Calculated properties

MgZn2O3 in P-3m1, (11-20) surface, 9.0 Å film / HISS / electron affinity 3.17 eV
L21 TiCu2Al, Ga substitutional on Ti (Ga_Ti), 1 of 8 replaced / HSE06 hybrid DFT / substitution energy 1.10 eV
monoclinic Ba2Bi2S5 in No. 12, (1 1 0)-oriented surface, 9.7 Å thick layer / HSE06 hybrid DFT / surface energy 0.32 J/m2
rhombohedral Co3Cu5 in No. 166, (11-20)-oriented surface, 3.7 Å thick layer / r2SCAN meta-GGA / mean distance to the nearest neighbour 2.362 Å / distance between the film's outermost nuclei 2.453 Å / shortest distance between two atoms 2.127 Å
rhombohedral La3AlS6 in No. 146 / PET-MAD-S 1.6 (machine-learned potential) / bulk modulus 64 GPa
orthorhombic LaZn2GaAl in No. 44, (1 0 0)-oriented surface, 10.5 Å thick layer / r2SCAN meta-GGA / density of states within about 0.2 eV of the Fermi level 0.520 states/eV per atom
trigonal Hf2ZrC2N in No. 164, (10-10)-oriented surface, 5.6 Å thick layer / r²SCAN+SOC / work function 4.36 eV
monoclinic YAu8Al2 in No. 12, (1 1 0)-oriented surface, 8.1 Å thick layer / DFT (PBEsol) / surface energy 1.08 J/m2
alpha-NaHg / r²SCAN+D4 / density of states within about 0.2 eV of the Fermi level 0.360 states/eV per atom
TiGa2F8 in C2/m, Ge substituting for Ga, 1 in 6 / r2SCAN meta-GGA / lattice constant a 8.348 Å / lattice constant b 6.807 Å / lattice constant c 5.104 Å / mean distance from the doped site to its 5 nearest neighbours 1.941 Å / change in volume per atom -0.741 %
InAlP2 in I-42d, (110) surface, 6.0 Å film / N12 / ionization energy 5.38 eV
monoclinic Ru4Ni3 in No. 12, (1 0 0)-oriented surface, 8.5 Å thick layer / r2SCAN meta-GGA / surface energy 2.96 J/m2
monoclinic Ti6Ni2N in No. 12, (1 0 0)-oriented surface, 20.1 Å thick layer / HSE06 hybrid DFT / work function 4.72 eV
trigonal Co2AuCuSn4 in No. 164, (10-10)-oriented surface, 10.5 Å thick layer / r2SCAN meta-GGA / work function 4.40 eV
tetragonal BaAl2Te4 in No. 125, (1 0 0)-oriented surface, 8.4 Å thick layer / DFT-LDA (remark: doubtful: it includes the strain energy of another functional's geometry) / surface energy 0.30 J/m2
Nb11W5 in Pm-3m, neutral C interstitial, 32-atom cell, W-rich / HSE06 hybrid DFT (remark: doubtful: it includes the strain energy of another functional's geometry) / defect formation energy -0.87 eV
Cs2Li2TiO4 in P-1, N substituting for O (site 2 of 4), 1 in 16 / r2SCAN meta-GGA / net spin moment of the cell 1 μB / largest spin moment on one atom 0.675 μB
monoclinic SrMg3SnN4 in No. 8 / r2SCAN meta-GGA / theoretical band gap 1.40 eV
L12 NbRu3 in No. 221, Ta substitutional on Nb (Ta_Nb), 1 of 8 replaced / DFT-LDA (remark: doubtful: it includes the strain energy of another functional's geometry) / substitution energy -0.25 eV
tetragonal CsRb2TcO4 in No. 121 / r2SCAN meta-GGA / energy of formation -1.75 eV/atom
monoclinic Hf2RuAu6 in No. 12, (0 0 1)-oriented surface, 18.5 Å thick layer / r²SCAN+SOC (remark: doubtful: it includes the strain energy of another functional's geometry) / surface energy 1.54 J/m2
PdNi7GeSi7 in Pm, neutral Si vacancy (site 3 of 7), 32-atom cell, from the pure elements / HSE06 hybrid DFT (remark: doubtful: it includes the strain energy of another functional's geometry) / defect formation energy 1.90 eV
HfPdNiAl in P63mc, neutral Ni vacancy, 32-atom cell / HSE06 hybrid DFT / density of states within about 0.4 eV of the Fermi level 0.419 states/eV per atom
monoclinic Zr3TiMo2N6 in No. 12 / MACE-MPA-0 (machine-learned potential) (remark: without LO-TO splitting) / top optical phonon 553 cm-1
trigonal LaPdHg in No. 157 / r²SCAN+rVV10 / density of states within about 0.4 eV of the Fermi level 0.657 states/eV per atom
Ru4CuAl5, (110) surface slab, roughly 9 Å in thickness, a {310} face of the cubic parent, outermost ruthenium substituted with iridium / HSE12s / theoretical band gap 0.00 eV
tetragonal Ni4CuAl3 in No. 123, neutral Ni-on-Cu antisite (Ni_Cu), supercell of 32 atoms / HSE06 hybrid DFT / density of states within about 0.4 eV of the Fermi level 0.337 states/eV per atom
monoclinic Bi2Te2Se in No. 11 / MACE-MPA-0+D3(BJ) (machine-learned potential) / energy of formation -0.25 eV/atom; vs lab value: Bi2Te2Se (R-3m): formation enthalpy -0.211 eV per atom (at 298 K, by electromotive force measurements)
hexagonal MnCuGa in No. 189, (10-10)-oriented surface, 8.1 Å thick layer / DFT (PBEsol) / work function 4.64 eV
SrCdAsI in R-3m / r2SCAN meta-GGA / theoretical band gap 1.06 eV
hexagonal Zr6RhBi2 in No. 189 / r²SCAN+rVV10 / density of states within about 0.4 eV of the Fermi level 0.755 states/eV per atom
tetragonal ZrTaNb2 in No. 123 / DFT (PBEsol) / density of states within about 0.4 eV of the Fermi level 1.469 states/eV per atom / shear modulus (Hill average) 32.55 GPa / Young's modulus (Hill average) 91.04 GPa / elastic constant C11 210.6 GPa / elastic constant C12 128.1 GPa / elastic constant C13 120.6 GPa